Calculated properties

Formula; Space group; System; measured; Theory; Bulk elastic modulus [GPa]
WB4; Immm; -; WB4 (hexagonal hP10, P63/mmc): bulk modulus 262.5 GPa (single crystal, 295 K, single-crystal X-ray diffraction under pressure to 54 GPa); PBEsol; 302
L12 ScIr3; Pm-3m, no. 221; -; -; PBEsol; 274
niobium(IV) carbide; Fm-3m, no. 225; on the lattice of HfC; unstrained NbC (Fm-3m): bulk modulus 300 GPa (room-temperature experiment of Brown et al. 1966); PET-OMAD-S (machine-learned potential); 191
germanium oxide; Pa-3, no. 205; -; GeO2 (P42/mnm): bulk modulus 259 GPa (single crystal, ultrasonics); r2SCAN; 281